rev-vdW-DF2 run on tetragonal CuSn3O4 (P4mm), +0.5% biaxial strain in the (001) plane finished: density of states N(E) averaged over approximately EF ± 0.2 eV = 0.220 states/eV per atom, strain energy per atom = 0.414 meV atom⁻¹, mean biaxial stress (tension positive) = 0.932 GPa
PBEsol run on orthorhombic Ru5Ni3 (Pmm2), -2.4% biaxial strain in the (001) plane finished: atomic volume = 12.0 Å³ per atom
r2SCAN+rVV10 run on ordered AlSe0.5S0.5, ultrathin sheet finished: VBM depth below vacuum = 6.21 eV
PBEsol run on rhombohedral ordered Sc0.6In0.4N (R-3m) finished: atomic volume = 11.7 Å³ per atom
HSE06 run on monoclinic CSn2N4 (Pm) finished: computed minimum direct energy gap = 1.007 eV
MACE-MPA-0 (machine-learned potential) run on tetragonal Hf2Ge2TeO (P4mm) (remark: without LO-TO splitting) finished: top zone-centre optical mode = 348 cm⁻¹
PBEsol run on monoclinic Zr3Nb3CN5 (Cm) finished: atomic volume = 11.2 Å³ per atom
rSCAN run on tetragonal RhCuAl4 (I422), -2% uniaxial strain along [110] finished: computed energy band gap = 0.00 eV
PBE run on tetragonal TaSbO5 (I4mm) finished: computed energy band gap = 2.06 eV
PBE run on EuMn2Sb2 (P3m1), at 6 GPa finished: magnetic moment = 1.38 μ_B/atom
SevenNet-0 (machine-learned potential) run on tetragonal MoSiC2 (P-4m2) finished: formation enthalpy = 0.20 eV/atom
PBEsol run on trigonal ZrSi3C2Ge2 (P3m1), at 5 GPa finished: density of states N(E) averaged over approximately EF ± 0.2 eV = 0.319 states/eV per atom
PET-OMat-S (machine-learned potential) run on Li2Co3Ni3C2 (P-4m2) (remark: without LO-TO splitting) finished: top zone-centre optical mode = 734 cm⁻¹
PBE run on hexagonal La2O3 (P-3m1) finished: low-frequency dielectric constant = 30.8; vs lab value: static permittivity 30 (approximate)
rev-vdW-DF2 run on GeSb2Te4 (I-4m2) finished: energy relative to the R-3m phase = 3.02 meV atom⁻¹
PBE run on B2 VMn finished: density of states N(E) averaged over approximately EF ± 0.2 eV = 0.371 states/eV per atom, average Fermi velocity = 4.885 10⁵ m/s
r²SCAN run on HfZrNbN3 (I4mm), +2% biaxial strain in the (110) plane, other dimensions held finished: strain energy per atom = 18.20 meV atom⁻¹, mean biaxial stress (tension positive) = 12.43 GPa
PBEsol run on CaCu5 (F-43m), on the lattice of CaAu5 (remark: doubtful: the k-mesh, or the interpolation on it, may be too coarse) finished: Fermi-level density of states = 0.483 states/eV per atom
PBEsol run on orthorhombic W2MoSi6 (C222), -0.5% uniaxial strain along [001] finished: longest Si–neighbour distance in the first coordination sphere = 2.679 Å, average lateral strain = 0.138 %
HSE06 run on rhombohedral CdPbSSe (R3m) finished: computed minimum direct energy gap = 2.467 eV
PBEsol run on trigonal GeSi5C6 (P3m1), on the lattice of SnSi5C6 finished: hole conductivity effective mass (directional harmonic mean) = 0.583 m_e
PBEsol+D3(BJ) run on CdInGaSe4 (P222) finished: atomic volume = 25.6 Å³ per atom
PBE run on Al2PSb (R3m), +2.4% shear strain between [1-100] and [11-20] finished: strain energy per atom = 1.747 meV atom⁻¹, shear stress = 0.922 GPa
PBE run on rhombohedral AgLiNb2O6 (R3) finished: atomic volume = 12.0 Å³ per atom
PBE run on filled skutterudite LaFe4Sb12 finished: computed energy band gap = 0.00 eV; vs lab value: band gap 0 eV (a metal, no gap)
LDA run on trigonal Cs2TiF6 (P-3m1) finished: atomic volume = 16.6 Å³ per atom; vs lab value: volume 18.59 Å³/atom (295 K, diffraction)
PBE run on tetragonal Se3MoO12 (P4mm) finished: formation enthalpy = -0.31 eV/atom
r²SCAN run on Pb2SSe (P4/nmm) finished: atomic volume = 28.1 Å³ per atom
PBE+D3(BJ) run on Ag2HOI (Pnma) finished: me* = 0.29 m_e
PBE+D3(BJ) run on ice VIII (H2O) (I41/amd), -0.5% biaxial strain in the (001) plane (remark: doubtful) finished: d_min(O–first shell) = 0.991 Å, longest O–neighbour distance in the first coordination sphere = 0.991 Å
PBE run on alpha-CdSO4, +1% biaxial strain in the (100) plane (remark: doubtful) finished: hole conductivity effective mass (directional harmonic mean) = 7.274 m_e
r²SCAN run on rock-salt ZrS (Fm-3m) (remark: doubtful: it includes the strain energy of another functional's geometry) finished: formation enthalpy = -1.57 eV/atom